* Ca3Ni6Pd2Pt [R-3m]: r²SCAN Ni spin moment magnitude (with SOC) 0.51 μ_B, total spin moment (SOC included) 2.76 μB per formula unit
* Ta3SeBr6Cl [P3m1]: HSE06 computed E_g 1.53 eV
* Zr2CoRu5B2 [P4/mbm]: r²SCAN mean atoms-in-molecules (AIM) basin volume for Zr 12.1 Å³, mean atoms-in-molecules (AIM) basin volume for Co 11.6 Å³, mean atoms-in-molecules (AIM) basin volume for Ru 16.1 Å³, mean atoms-in-molecules (AIM) basin volume for B 7.7 Å³
* GaICl6 [P2_1]: r²SCAN+rVV10 ΔE_f -0.88 eV per atom
* Pd12Pt3Al [P4/mmm]: r²SCAN computed band gap including spin-orbit coupling 0.00 eV
* AgGa5 [P4/mmm]: r²SCAN density of states at the Fermi level 0.37 per eV per atom
* LaRuIrP2 [I-4m2]: r²SCAN unscreened Drude plasma energy 4.06 eV, smallest eigenvalue of the unscreened plasma frequency tensor 3.83 eV, lowest-energy plasmon 8.77 eV, percentage of solar radiation absorbed by an opaque slab 50 %, T_vis of a 10 nm film 29 %, hyperbolic spectral bandwidth Δ(ħω) 0.00 eV
* Sn4Bi2Sb [R-3m]: r²SCAN+rVV10 ħω_p 6.20 eV, root-mean-square Fermi velocity 11.2 ×10⁵ m/s, resistivity–mean free path product (ρλ) 15.4 ×10⁻¹⁶ Ω m², lowest Drude plasma frequency 5.07 eV, ħω_p (max) 6.69 eV, resistivity–mean free path product along the best axis 13.5 ×10⁻¹⁶ Ω m²
* C10H8N12O2Zn2 [C2/c]: r²SCAN+rVV10 computed E_g 2.88 eV
* LaPuH5 [Cc]: r²SCAN formation energy relative to the convex hull 7 meV/atom, cohesive energy per atom 3.35 eV per atom, theoretical density 7.81 g/cm³, heat of formation with spin-orbit effects included -0.644 eV per atom
* Cs2SnI3Cl [Immm]: r²SCAN+rVV10 ΔE_f -1.41 eV per atom
* Mn3Fe2Ti(PO4)6 [P1]: r²SCAN+U mean net atomic charge of Mn from Bader analysis 2.04 e, mean net atomic charge of Fe from Bader analysis 1.58 e, mean net atomic charge of Ti from Bader analysis 2.49 e, mean net atomic charge of P from Bader analysis 3.90 e, mean net atomic charge of O from Bader analysis -1.47 e
* Fr2NaAmBr6 [Fm-3m]: r²SCAN+rVV10 d_NN(Am–Br) 2.84 angstrom, d_NN(Na–Br) 2.85 angstrom, d_NN(Fr–Br) 4.02 angstrom
* Rb5CuO2(CO3) [Pmm2]: r²SCAN formation energy relative to the convex hull 42 meV/atom, cohesive energy per atom 3.92 eV per atom, theoretical density 3.42 g/cm³
* Sr2CoPtO6 [P-1]: r²SCAN+U electric field gradient (EFG) V_zz at strontium nuclei -3.04 ×10²¹ V/m², Sr quadrupolar asymmetry parameter η_Q 0.60, absolute value of the nuclear quadrupole coupling constant of strontium 22.4 MHz, highest pure quadrupole resonance frequency of strontium 3.63 MHz, electric field gradient (EFG) V_zz at cobalt nuclei 14.6 ×10²¹ V/m², Co quadrupolar asymmetry parameter η_Q 0.08
* Ba2Sr2Pd3 [C2/m]: r²SCAN theoretical density 5.46 g/cm³
* Ca2Ir2GaAl3 [Cm]: r²SCAN perceptual lightness L* 78, a* 6, b* coordinate in CIELAB colour space 10, CIELAB chroma C* 12
* vacancy-ordered double perovskite Rb2PtI6: r²SCAN+rVV10 atomic volume 38.8 Å³/atom [lab value: volume = 39.20 Å³/atom (diffraction)]
* Mn(BF4)2 [C2/m]: r²SCAN+U+rVV10 ΔE_f -3.00 eV per atom
* Nb2Cr4Al3C3 [C2/c]: r²SCAN ħω_p 1.68 eV, root-mean-square Fermi velocity 2.16 ×10⁵ m/s, resistivity–mean free path product (ρλ) 41.4 ×10⁻¹⁶ Ω m², lowest Drude plasma frequency 1.03 eV, ħω_p (max) 2.09 eV, resistivity–mean free path product along the best axis 28.4 ×10⁻¹⁶ Ω m²
* Cu2ScTe3 [C2/m]: r²SCAN+rVV10 density of states at the Fermi level 0.38 per eV per atom
* Sr2RhPtZn6 [Fm-3m]: r²SCAN ε″ (interband, 3 eV) 12, ε″ (interband, 5 eV) 6.4
* RbPbTaS4 [P2_1/m]: r²SCAN+rVV10 mean atoms-in-molecules (AIM) basin volume for Rb 28.5 Å³, mean atoms-in-molecules (AIM) basin volume for Pb 24.6 Å³, mean atoms-in-molecules (AIM) basin volume for Ta 14.2 Å³, mean atoms-in-molecules (AIM) basin volume for S 34.0 Å³
* SrLa2Co3O9 [C2/c]: r²SCAN+U elastic shear modulus 65.4 GPa, Young's modulus (Y) 172 GPa, Poisson ratio (ν) 0.32, theoretical density 6.48 g/cm³, bulk modulus 156 GPa, Ranganathan–Ostoja-Starzewski anisotropy index 0.36